* Ga2BAlN3Sb [Pm, no. 6], on the lattice of Ga2BAlN3As: DFT-r2SCAN ⟨dNN⟩ 1.809 Å, mean distance d_avg of the 2 nearest atoms from the Sb site 2.182 Å
* wurtsalt ZrZnN2: DFT-r2SCAN mean electronic dielectric constant ε∞ 7.944, isotropically averaged refractive index n(λ → ∞) 2.819, birefringence (ne − no) -0.289
* Ge2Se3 [R-3m, no. 166]: DFT-HSE06 N(E) within ~0.2 eV of EF 0.370 states/eV per atom
* CuV2S4 [Imm2, no. 44], at 10 GPa: DFT-HSE06 cell volume per atom 14.8 Å³ per atom
* SnPdBaSi2 [I4mm, no. 107]: DFT (LDA) N(E) within ~0.2 eV of EF 0.345 states/eV per atom
* PbSn2Si5 [Cmm2, no. 35]: DFT (LDA) (remark: without LO-TO splitting) ω_max(Γ) 434 1/cm
* Al2GaN3 [P63mc, no. 186], at 8 GPa: M11-L computed band-gap energy 4.02 eV; vs experiment: Al2GaN3 (alloy, P63mc): band gap = 4.87 eV (film, optical transmittance and reflectance)
* K2NiF4-type ZrBa2O4, -1% uniaxial strain along [100]: WC strain-induced change in total energy 1.144 meV per atom, uniaxial stress (tension positive) -2.134 GPa